Simulation summary

| Crystal | Symmetry | System | Theory | Remark | Result | experimental value |
|---|---|---|---|---|---|---|
| WRu3Al2 | P4/mmm | (100) biaxial strain, ε = -2% | HSE06 hybrid DFT | - | lowest ω_opt(Γ) (< 0 if imaginary) 114.1 1/cm | - |
| NiPtCu8 | P2/m | - | r2SCAN meta-GGA | - | lowest ω_opt(Γ) (< 0 if imaginary) 57.11 1/cm | - |
| CdHgSeTe | R3m | ε_biax = +3% in the (0001) plane, all other strains zero | Stillinger-Weber (force field) | - | lowest ω_opt(Γ) (< 0 if imaginary) 32.76 1/cm | - |
| β-germanium nitride | - | (10-10) biaxial strain, ε = -2% | DFT (PBEsol) | - | lowest ω_opt(Γ) (< 0 if imaginary) 105.0 1/cm; mean clamped-ion dielectric constant 5.097; orientationally averaged refractive index in the long-wavelength limit 2.258 | unstrained Ge3N4 (Fd-3m): refractive index = 2.4 (Brillouin scattering combined with laser ultrasonics) |
| Ba4S3Se | Pm-3m | - | r2SCAN meta-GGA | - | lowest ω_opt(Γ) (< 0 if imaginary) 59.20 1/cm; isotropic average of the lattice thermal conductivity tensor at room temperature 5.500 W/m·K; mean phonon thermal conductivity κ_ph at room temperature, excluding phonon-isotope scattering 5.528 W/m·K | - |
| TiRu4 | I4/m | - | DFT (PBEsol) | - | lowest ω_opt(Γ) (< 0 if imaginary) 120.0 1/cm; ab-plane electron-phonon resistivity at room temperature 39.66 μΩ·cm; e-ph resistivity at room temperature (I ∥ c) 32.53 μΩ·cm; electron-phonon coupling parameter 1.060; mean free path l_e of conduction electrons at room temperature 2.259 nm | - |
| Ca5Se4Te | I4/m | (001) biaxial strain, ε = -2% | r²SCAN+D3(BJ)-ATM | - | lowest ω_opt(Γ) (< 0 if imaginary) 76.94 1/cm; mean clamped-ion dielectric constant 5.387; orientationally averaged refractive index in the long-wavelength limit 2.321; optical birefringence (extraordinary minus ordinary) -0.015 | - |
| Ag5Al | P4/mmm | - | r2SCAN meta-GGA | - | lowest ω_opt(Γ) (< 0 if imaginary) 55.15 1/cm | - |
| ScCu2Sn3 | P6/mmm | fixed ScCu2Al3 cell | PET-OMat-S (machine-learned potential) | - | lowest ω_opt(Γ) (< 0 if imaginary) -120.8 1/cm | - |
| ZrCuIn | F-43m | fixed ZrAuIn cell | HSE06 hybrid DFT | - | lowest ω_opt(Γ) (< 0 if imaginary) 139.7 1/cm | - |
| SrAgSi | P63/mmc | - | optPBE-vdW | - | lowest ω_opt(Γ) (< 0 if imaginary) 67.14 1/cm | - |
| MoPd5 | P-62m | - | PET-OMAD-S (machine-learned potential) | - | lowest ω_opt(Γ) (< 0 if imaginary) 113.0 1/cm | - |
| Y2Pt2Au | Immm | - | PET-OMat-S (machine-learned potential) | - | lowest ω_opt(Γ) (< 0 if imaginary) 60.72 1/cm | - |
| HfTaIn4 | P4/mmm | -2% biaxial strain in the (001) plane | DFT (PBEsol) | - | lowest ω_opt(Γ) (< 0 if imaginary) 62.39 1/cm | - |
| CsHI2 | C2/c | - | DFT-LDA | - | lowest ω_opt(Γ) (< 0 if imaginary) 15.52 1/cm | - |
| CaRh2InSi | I4mm | at 5 GPa | r2SCAN meta-GGA | - | lowest ω_opt(Γ) (< 0 if imaginary) 126.5 1/cm | - |
| ZrFe4Au | F-43m | (001) biaxial strain, ε = -0.5% | DFT (PBEsol) | - | lowest ω_opt(Γ) (< 0 if imaginary) 125.0 1/cm | - |
| HgCd4SeTe4 | R3m | +1.5% biaxial strain in the (0001) plane | Stillinger-Weber (force field) | - | lowest ω_opt(Γ) (< 0 if imaginary) 28.26 1/cm | - |
| PbSi3CGe3 | Amm2 | (010) biaxial strain, ε = +1.5% | DFT (PBEsol) | - | lowest ω_opt(Γ) (< 0 if imaginary) 42.66 1/cm | - |
| NbAuAl2 | P4/mmm | (100) biaxial strain, ε = -2% | DFT (PBEsol) | - | lowest ω_opt(Γ) (< 0 if imaginary) 97.77 1/cm | - |
| K2SrSnTe4 | I-42m | - | HSE06 hybrid DFT | - | lowest ω_opt(Γ) (< 0 if imaginary) 48.74 1/cm | - |
| Mn5Al2 | R-3m | - | r2SCAN meta-GGA | doubtful | lowest ω_opt(Γ) (< 0 if imaginary) 143.8 1/cm | - |
| HfSe2 | Pnma | - | r2SCAN meta-GGA | - | lowest ω_opt(Γ) (< 0 if imaginary) 20.14 1/cm | - |
| HfMo4 | R-3m | - | r2SCAN meta-GGA | - | lowest ω_opt(Γ) (< 0 if imaginary) 164.4 1/cm | - |